First-principles data

compound; symmetry; case; measured; theory; remark; result
MgZnO2; Cm; -; -; TPSS; -; electron effective mass 0.26 mₑ
Sn2CdZnO4; P4/mmm; -; -; SevenNet-0 (machine-learned potential); -; volume 14 Å3/atom
ordered In0.5Ga0.5N; P3m1; with the lattice vectors of InAlN2; -; DFT-LDA; -; "average nearest-neighbor distance ⟨dNN⟩ 1.970 angstrom; average distance from the Ga site to its 4 nearest neighbors 1.958 angstrom"
YFe3; R-3m; +2% biaxial strain in the (0001) plane; -; GGA-PBEsol; -; volume 15 Å3/atom
ZrN (zirconium nitride); P6_3/mmc; -0.5% uniaxial strain parallel to [0001]; unstrained ZrN (phase not stated): band gap = 0 eV (metallic, no gap); DFT-LDA; -; calculated band gap 0.0 eV
Ru4C3Si; R3; -; -; PET-OMat-S (machine-learned potential); -; bulk elastic modulus 140 GPa
In4TeSe2S; P3m1; -; -; HSE06@PBE; -; calculated band gap 0.6 eV
RuRh2Ni; P3m1; -; -; MACE-MPA-0 (machine-learned potential); -; bulk elastic modulus 260 GPa
BaCaMg4P4; P2/m; +3% (100) biaxial strain; -; HSE06@PBE; -; calculated band gap 1.9 eV
GeO2 (germanium dioxide); I-4m2; -1% (100) biaxial strain; unstrained GeO2 (rutile, P42/mnm): band gap = 4.68 eV; HSE06@PBE; -; calculated Eg (direct) 5.218 eV
Ge2SSe3; C2; +2% biaxial strain in the (100) plane; -; revPBE; -; volume 31 Å3/atom
ScTaS2; P-3m1; +1.5% (11-20) biaxial strain; -; GGA-PBE; -; "strain energy per atom 5.057 meV atom⁻¹; average in-plane stress (σxx + σyy)/2 (tensile > 0) 3.554 GPa"
wurtzite gallium nitride; P6_3mc; +1.5% (11-20) biaxial strain; unstrained GaN (P63mc): highest zone-centre phonon = 692 cm⁻¹ (300 K, inelastic x-ray scattering); GFN1-xTB (tight binding); without LO-TO splitting; ω_max(Γ) 442 cm-1
hexagonal diamond Sn; P63/mmc; -; Sn (white tin (tetragonal), I41/amd): density = 7.31 g/cm³; GGA-PBE; -; "ρ 5.411 g/cm3; average nearest-neighbor distance ⟨dNN⟩ 2.867 angstrom; unit cell dimension a 4.678 angstrom; cell length c 7.688 angstrom; average distance from the Sn site to its 4 nearest neighbors 2.871 angstrom"
Ba5Bi3; P6_3/mcm; -1% uniaxial strain parallel to [1-100]; -; GGA-PBEsol; -; "strain energy per atom 0.681 meV atom⁻¹; uniaxial stress (+ tensile, − compressive) -0.499 GPa"
K2Te; Fm-3m; -; volume = 45.15 Å³/atom (diffraction); GGA-PBE; -; volume 46 Å3/atom
Pd; Fm-3m; -; volume = 14.71 Å³/atom (diffraction); GGA-PBE; -; volume 15 Å3/atom
CoRhAl6; P-6m2; -; -; r²SCAN; -; average DOS within approximately ±0.2 eV of the Fermi level 0.175 states/eV per atom
RbTlBi2O4; C2; -; -; SevenNet-0+D3(BJ) (machine-learned potential); -; "G_VRH 10.76 GPa; VRH Young's modulus 28.21 GPa; Voigt-Reuss-Hill Poisson ratio ν_VRH 0.310; speed of sound (longitudinal, polycrystalline) 2.258 km/s; polycrystalline transverse sound velocity 1.184 km/s; Debye temperature (elastic) 143.2 K"
LiSi2N3; Cmc21; -; -; GGA-PBEsol; -; "lowest Γ-point phonon frequency excluding acoustic modes (imaginary reported as negative) 252.3 cm-1; one-third of the trace of the high-frequency dielectric tensor 4.341; n_avg (long-wavelength limit, mean over directions) 2.084"
KAg3Li4S4; P-43m; -; -; GGA-PBE; -; volume 20 Å3/atom
Rb2TaNbO6; Fm-3m; -; -; PBE0; -; calculated band gap 3.7 eV
K4Cl3Br; Pmmm; -2.4% biaxial strain in the (010) plane; -; PET-MAD-S 1.6 (machine-learned potential); -; volume 27 Å3/atom
Bi2Sb4Te9; -; two-dimensional crystal, biaxially strained in plane by -2%; -; HSE06@PBE; -; electron affinity χ 3.9 eV
TaW2Mo2C5; P3m1; +1.5% [0001]/[1-100] shear strain; -; r²SCAN; -; "average nearest-neighbor distance ⟨dNN⟩ 2.182 angstrom; shortest Ta nearest-neighbour distance 2.238 angstrom; longest center-to-vertex distance in the Ta coordination polyhedron 2.288 angstrom"
NiFe; Fmmm; -; -; GGA-PBE; doubtful: it includes the strain energy of another functional's geometry; E_form 0.0 eV/atom
ordered MoS1.5Se0.5; P3m1; +1.5% uniaxial strain parallel to [1-100]; -; MACE-MPA-0+D3(BJ) (machine-learned potential); -; volume 18 Å3/atom
zinc-blende indium phosphide; -; -; volume = 25.03 Å³/atom (diffraction); PBE+D3(BJ); -; volume 26 Å3/atom
SnSiGe8C2; Cm; -0.8% (010) biaxial strain; -; GFN1-xTB (tight binding); -; "average DOS within approximately ±0.4 eV of the Fermi level 0.348 states/eV per atom; strain energy per atom 0.951 meV atom⁻¹; average in-plane stress (σxx + σyy)/2 (tensile > 0) -1.052 GPa"
GeTiO3; Pm-3m; -; -; vdW-DF-cx; without LO-TO splitting; ω_max(Γ) 581 cm-1
Li4ZrTiSi2O10; P4mm; -2.4% biaxial strain in the (001) plane; -; HSE; -; calculated band gap 5.3 eV
In2NAs; P-4m2; -; -; r²SCAN; -; bulk elastic modulus 86 GPa